compound & symmetry & theory & remark & heat of formation [eV per atom] & experimental value \\
\hline
ScMn$_{2}$CrN & #123 & DFT-PBE & doubtful & -0.26 & - \\
CaSn & Cmcm & DFT-r2SCAN & - & -0.75 & formation enthalpy = -0.824 eV/atom (298 K) \\
NbNO$_{5}$ & #129 & DFT-PBEsol & - & -1.23 & - \\
TiPd2Zn & Fm-3m & PET-OMAD-S (machine-learned potential) & - & -0.60 & - \\
MnPtAgPb & P-43m & SCAN & doubtful: it includes the strain energy of another functional's geometry & -0.06 & - \\
BiInSb$_{2}$ & #115 & DFT-PBE & doubtful: it includes the strain energy of another functional's geometry & 0.12 & - \\
ordered Sr$_{0.5}$Ca$_{0.5}$TiO$_{3}$ & #123 & DFT-PBE & - & -3.13 & - \\
ZrW2TiSi4 & Pmm2 & DFT-PBE & doubtful: it includes the strain energy of another functional's geometry & -0.23 & - \\
NbTiN$_{2}$ & #141 & MACE-MPA-0 (machine-learned potential) & - & -1.37 & - \\
Ni$_{5}$Pt$_{3}$Si$_{8}$ & #8 & DFT (LDA) & doubtful: it includes the strain energy of another functional's geometry & -0.63 & - \\
NbNaO$_{3}$ & #160 & WC & doubtful: it includes the strain energy of another functional's geometry & -2.53 & NbNaO3 (orthorhombic perovskite, Pbcm): formation enthalpy = -1299 kJ/mol (powder, 298 K, oxide melt solution calorimetry with thermochemical cycle) \\
KWO3 & Pm-3m & r²SCAN+D3(BJ) & - & -2.37 & - \\
InBN$_{2}$ & #156 & MACE-MPA-0 (machine-learned potential) & - & 0.13 & - \\
SnGe$_{2}$ & #191 & MACE-MPA-0 (machine-learned potential) & - & 0.24 & - \\
CdAu$_{2}$Ru$_{2}$Ge & #187 & MACE-MPA-0 (machine-learned potential) & - & 0.27 & - \\
HfCe & #166 & TPSS & - & 0.20 & - \\